DFT results

According to PBE, Au substituting for Co (site 3 of 5) in RhCo2 [P-6m2] (12.5% Au) has an a of 2.662 angstrom, a length of lattice vector c of 25.39 angstrom, a mean dopant-site bond length (CN = 12) of 2.774 angstrom and a relative change in volume per atom of 5.315 %.

According to PET-OMAD-S (machine-learned potential), Ag incorporated on the Ir sublattice in Ir2Pd [I4/mmm, tetragonal] (1 out of 18) has a substitution energy E_sub of 1.11 eV.

At the SCAN level, tetragonal silver gallium sulfide(1 1 0) (slab thickness = 8.2 Å) shows an electron affinity of 4.13 eV.

According to PBE, V2CB [P4/mmm, tetragonal] has an electronic density of states near the Fermi level (within about 0.2 eV) of 0.465 states/eV per atom and an average electron speed at the Fermi level of 3.675 10⁵ m/s.

At the MACE-MPA-0+D3(BJ) (machine-learned potential) level, Sn3ZnO4 [Pmm2, orthorhombic] shows a K_0 of 42 GPa.

According to r²SCAN+rVV10, ordered In0.25Ga0.75N [P6_3mc, hexagonal] has a theoretical largest gap near E_F of 1.531 eV and a theoretical energy separation between the highest filled and lowest empty states of 1.531 eV. In experiments on In0.25Ga0.75N (alloy, P63mc), the band gap is 2.55 eV (film, 105 nm, 295 K, optical transmission).

At the LDA level, neutral antisite N on the C sublattice in Zr3CN2 [P-3m1, trigonal] (supercell size: 36 atoms, reference: pure elements) (remark: doubtful: it includes the strain energy of another functional's geometry) shows a formation energy of -2.57 eV.

At the PBEsol level, ordered Sr0.75Ca0.25Mg2 [P3m1, trigonal] shows a volumetric mass density of 2.315 g/cm³, an average distance from each atom to its closest neighbor of 3.304 angstrom, an a of 6.363 angstrom, a length of lattice vector c of 10.17 angstrom, an avg. distance from Sr to its 16 NNs of 3.749 angstrom and an avg. distance from Ca to its 16 NNs of 3.731 angstrom.

At the PBE level, Ni2Au(1 0 0) [C2/m, monoclinic] (slab thickness = 19.6 Å) shows an electronic density of states near the Fermi level (within about 0.2 eV) of 1.549 states/eV per atom, a spin polarization ratio near the Fermi energy of -75.93 % and a max. atomic spin moment m_s of 0.738 μ_B.

At the LAK level, O incorporated on the N sublattice in Ti2CN [I4_1/amd, tetragonal] (1 out of 8) shows an electronic density of states near the Fermi level (within about 0.4 eV) of 0.293 states/eV per atom.

At the PBE level, CoAl2(10-10) [P-3m1, trigonal] (slab thickness = 9.5 Å) shows an E_surf of 1.11 J/m^2.

According to HSE06@PBE, Sb2SeTe2 [R3m, rhombohedral] has a theoretical electronic band gap of 0.23 eV. As measured, Sb2SeTe2 (alloy, R-3m) has a band gap of 0.38 eV (4.2 K, infrared transmission).

According to PW91, the (1 1 1) surface of copper (Cu) (slab thickness = 16.8 Å) has an electronic density of states near the Fermi level (within about 0.2 eV) of 0.318 states/eV per atom.

According to LDA, ordered Hf0.5Ti0.5GeSi [C2, monoclinic] (remark: doubtful: it includes the strain energy of another functional's geometry) has a heat of formation of -0.55 eV atom⁻¹.

At the PBEsol level, PdNiGe2(0 1 0) [Pmc2_1, orthorhombic] (slab thickness = 18.0 Å) shows a WF of 4.34 eV.

At the LDA level, L12 AlFe3 (remark: doubtful: it includes the strain energy of another functional's geometry) shows a heat of formation of -0.18 eV atom⁻¹. In the lab, AlFe3 (Fm-3m) shows a formation enthalpy of -78 kJ/mol (assessed experimental data).